CaRb2Te4Th (space group #10) by r²SCAN => softest optical mode frequency at q = 0 (negative if unstable) 44.86 cm-1, average high-frequency dielectric constant 5.240, polarization-averaged long-wavelength refractive index 2.289
PtRu2Ti (space group #123) by LDA => mean atomic volume 13.7 Å³/atom
tantalum diselenide (space group #166) by r2SCAN+rVV10 => density of states within about 0.2 eV of the Fermi energy 0.530 states/eV per atom, average Fermi velocity 5.069 10⁵ m/s
LaCoNiP2 (space group I-4m2), +1% biaxial strain in the (001) plane by HSE12 (remark: doubtful: it relaxed to a cell whose proportions differ from the given one's by over 8%) => magnetic moment per atom 0.44 Bohr magnetons per atom
LiMg (space group #187) by OFR2 => (ρλ)_c 12.66 10⁻¹⁶ Ω m²
CHfN3Zr3 (space group #38) by LDA => density of states within about 0.2 eV of the Fermi energy 0.281 states/eV per atom
ordered BaHf0.75Ti0.25O3 (space group #38) by MACE-MPA-0 (machine-learned potential) (remark: without LO-TO splitting) => ω_max(Γ) 722 cm-1
ordered MoIn0.5Ga0.5O3 (space group #6) by LDA (remark: doubtful: it includes the strain energy of another functional's geometry) => formation energy per atom -1.63 eV per atom
Al2Cu2NiRhZr2 (space group #115) by PET-OMat-S (machine-learned potential) (remark: doubtful: the cell is unstable against strain in DFT) => Voigt–Reuss–Hill shear modulus 29.23 GPa, Hill Young's modulus EH 82.07 GPa, elastic constant C11 185.4 GPa, elastic constant C12 111.7 GPa, elastic constant C13 128.9 GPa, elastic constant C33 173.2 GPa
AgCa2Ga (space group #225) by r²SCAN => density of states within about 0.2 eV of the Fermi energy 0.610 states/eV per atom, average Fermi velocity 6.575 10⁵ m/s, free-carrier plasma energy averaged over all directions 5.515 eV, direction-averaged ρλ 11.65 10⁻¹⁶ Ω m²
Ba2NaOSb (space group #123) by r²SCAN => mean atomic volume 28.7 Å³/atom
iron chromium sulfide (space group #12) by SevenNet-0 (machine-learned potential) => softest optical mode frequency at q = 0 (negative if unstable) 89.57 cm-1
Heusler AlCo2V by LDA (VWN) => density of states within about 0.2 eV of the Fermi energy 0.781 states/eV per atom, average Fermi velocity 1.997 10⁵ m/s, spin polarization near the Fermi level 41.40 %, maximum local spin moment 0.799 Bohr magnetons; vs observed: ordered moment = 0.92 μB (for Co)
ordered Zn0.5Hg0.5Se (space group #156), on the lattice of CdHgSe2 by GGA-PBEsol => softest optical mode frequency at q = 0 (negative if unstable) 24.98 cm-1
Mg2O6SrTe (space group #148) by r2SCAN+D4 => mean atomic volume 12.6 Å³/atom
ordered GaSe0.75S1.25 (space group #1), +2.4% biaxial strain in the (001) plane by LDA => computed E_gap 0.74 eV
CSi6Sn (space group #6) by r²SCAN (remark: doubtful) => softest optical mode frequency at q = 0 (negative if unstable) 35.26 cm-1
ordered InSeBr0.5I0.5 (space group #8) by rVV10 (remark: doubtful: it relaxed to a cell whose proportions differ from the given one's by over 8%) => formation energy per atom -0.69 eV per atom
AgAuN4Te2 (space group #2), -0.75% uniaxial strain along [010] by r2SCAN+D3(BJ) (remark: without LO-TO splitting) => ω_max(Γ) 2399 cm-1
InY4Zn (space group #123) by rSCAN => density of states within about 0.2 eV of the Fermi energy 1.130 states/eV per atom
TiAlAg2 (space group Cmcm) by PET-OMat-S (machine-learned potential) (remark: doubtful: the cell and its end members may not have kept one structure) => E_mix (ref. TiAg3 and TiAl3, both P63/mmc) -65.32 meV per atom
RuZnZr2 (space group #123) by GGA-PBEsol => elastic constant C33 179.4 GPa, elastic constant C44 56.70 GPa, free-carrier plasma energy averaged over all directions 3.424 eV, unscreened plasma energy in the basal plane 3.435 eV, unscreened plasma frequency along c 3.402 eV, direction-averaged ρλ 19.62 10⁻¹⁶ Ω m²
Cl6InLaLiNa (space group #146) by HSE => computed E_gap 4.57 eV
CuRhScSi2 (space group #119) by HSE12 => computed E_gap 0.00 eV